DFT results

BaSn2O3 [#15], +0.75% shear strain between [001] and [010] by vdW-DF2 => calculated bandgap 1.52 eV
cubic antiperovskite Na3TeH by r²SCAN+rVV10 => calculated bandgap 3.38 eV
ordered Hf0.5Zr0.5S1.5Se0.5 [#6] by DSH => calculated bandgap 1.74 eV
CuSiSO2 [Pmc21], at 1 GPa by rVV10 => calculated bandgap 0.00 eV
MgAl2HfO6 [#146] by mBEEF => calculated bandgap 6.12 eV
CsCl-type BaTe by evGW@r²SCAN => calculated bandgap 2.14 eV
SnGeSTe [Pm], +1% biaxial strain in the (100) plane, other dimensions held by rev-vdW-DF2 => calculated bandgap 0.00 eV
monoclinic Cu2SiS3 [Cc], +2.4% uniaxial strain along [001] by HSE06 => calculated bandgap 2.31 eV; vs measured: unstrained Cu2SiS3 (Cc): band gap = 2.56 eV (powder)
W6MoSn [Pm-3] by MS1 => calculated bandgap 0.00 eV
CsRb2AsF6 [R3] by HSE06 => calculated bandgap 6.10 eV
Cu2Ag2SnSb [P4mm] by HSE06 => calculated bandgap 0.00 eV
ordered Mg0.2Hg0.4Zn0.4Te [#160] by PBE0-1/3 => calculated bandgap 2.21 eV